- Fe1 Hf1 Si1 (Pnma): r²SCAN density 9.75 g/cm³, formation energy with respect to competing phases -62 meV per atom, cohesive energy per atom 5.92 eV per atom, density of states at the Fermi energy 0.21 per eV per atom
- Li1 Lu5 O12 Ti2 (Cc): r²SCANh enthalpy of formation -3.6 eV per atom
- SrMn2O4 (P-1): r²SCAN+U+rVV10 enthalpy of formation -2.4 eV per atom
- Pd1 Rb2 Se6 (P-4): HSE calculated lowest direct bandgap 1.43 eV
- Ag1 Cu1 N2 O4 (C2/m): HSE calculated lowest direct bandgap 2.31 eV
- caesium cyanide (CsCN) (R3m): GGA-PBE V/N 27 Å³/atom
- RbMnO4 (Pnma): r²SCAN V/N 17 Å³/atom; vs experiment: volume 17.42 Å³/atom (diffraction)
- Cl6 Mn1 Ni1 Tl2 (P4/mmm), transition: Néel: PBE+U fit to orders, mean field molecular-field Néel point (fit to ordered spin states) 214 K
- β2-Na2UF6: r²SCAN+U V/N 13 Å³/atom; vs experiment: Na2UF6 (P3): volume 13.01 Å³/atom (diffraction)
- ordered LiTa0.5Nb0.5O3 (R3): GGA-PBE calculated E_gap 4.1 eV
- Bi1 F6 Li1 Na2 (Pmn21): a learned potential, on a structure that the potential relaxed and DFT didn't V_MLIP (MLIP-relaxed geometry, not DFT-relaxed) 12.96 Å³/atom, formation energy from a machine-learning potential on its own relaxed structure without DFT relaxation -2.741 eV per atom, MLP-predicted formation energy with respect to competing phases for a structure relaxed by the MLP only, without DFT 58 meV per atom
- LiTl2AgTe4 (I-42m): HSEsol calculated E_gap 0.4 eV
- Co1 Ga2 Y1 (Cmcm): r²SCAN density 6.92 g/cm³, formation energy with respect to competing phases 75 meV per atom, cohesive energy per atom 4.14 eV per atom, density of states at the Fermi energy 0.61 per eV per atom
- Cu1 F7 Mg1 Na2 (Imma): r²SCAN density 3.37 g/cm³, formation energy with respect to competing phases 14 meV per atom, cohesive energy per atom 4.03 eV per atom
- Rb2HfO3 (P63/mcm): GGA-PBE enthalpy of formation -2.3 eV per atom
- Au1 Cd1 Nb4(110) slab (Cmmm): r²SCAN γ_surf 1.9 J/m2